| compound | symmetry | case | theory | theoretical minimum direct energy gap [eV] | lab value |
|---|---|---|---|---|---|
| C₃H₅AuClN | P2₁/m | - | revPBE0 | 5.801 | - |
| wurtz-stannite AgCd₂GaS₄ | - | -4.5% biaxial strain parallel to (001) | PBEsol+D3(BJ) | 0.839 | unstrained AgCd2GaS4 (Pmn21): band gap = 2.15 eV (300 K) |